How well do first-principles methods describe LaSb2 (Cmce)?

Band gap
- calculated, PBE+D3(BJ): 0.00 eV
- calculated, r2SCAN+rVV10: 0.00 eV
- calculated, r2SCAN: 0.00 eV
- calculated, WC: 0.00 eV
- calculated, PBEsol: 0.00 eV
- calculated, PBE: 0.00 eV
- calculated, LAK: 0.00 eV
- expt.: 0 eV (a metal, no gap)

Formation energy
- calculated, MACE-MPA-0 (machine-learned potential): -0.876 eV/atom
- calculated, PBE: -0.881 eV/atom
- calculated, the RPA on formation and cohesion (on r2SCAN's orbitals): -0.97 eV/atom
- calculated, r2SCAN: -1.035 eV/atom
- calculated, PET-OMat-S (machine-learned potential): -0.876 eV/atom
- calculated, PBE+D3(BJ): -0.902 eV/atom
- calculated, r2SCAN+rVV10: -1.044 eV/atom
- calculated, PET-OMAD-S (machine-learned potential): -0.829 eV/atom
- calculated, PBEsol: -0.896 eV/atom
- expt.: -276 kJ/mol, or -0.954 eV/atom (formation enthalpy, 300 K, direct-reaction isoperibol calorimetry)